{"compound": "CuMnGaSe3", "space_group": "Cm", "method": "DFT (r2SCAN)", "formation energy [eV/atom]": -0.68}
{"compound": "LiCoVF7", "space_group": "P-1", "method": "r2SCAN+U", "formation energy [eV/atom]": -2.85}
{"compound": "mohite (Cu2SnS3)", "experiment": "formation enthalpy = -263.8 kJ/mol, or -0.4557 eV/atom (powder, measured enthalpy of 2CuS + SnS reaction)", "method": "DFT (r2SCAN)", "formation energy [eV/atom]": -0.43}
{"compound": "CoNiBe4", "space_group": "P4/mmm", "method": "DFT (r2SCAN)", "formation energy [eV/atom]": -0.26}
{"compound": "CsBaScTe3", "space_group": "Cmcm", "method": "DFT-PBE", "formation energy [eV/atom]": -1.37}
{"compound": "Ba2NiSi3", "space_group": "P-62m", "system": "spin-paired calculation", "method": "DFT-PBE", "formation energy [eV/atom]": -0.36}
{"compound": "arsenopyrite-type RuSbTe", "method": "DFT (r2SCAN)", "formation energy [eV/atom]": -0.38}
{"compound": "CsLu5Se8", "space_group": "Immm", "method": "r2SCAN+rVV10", "formation energy [eV/atom]": -2.08}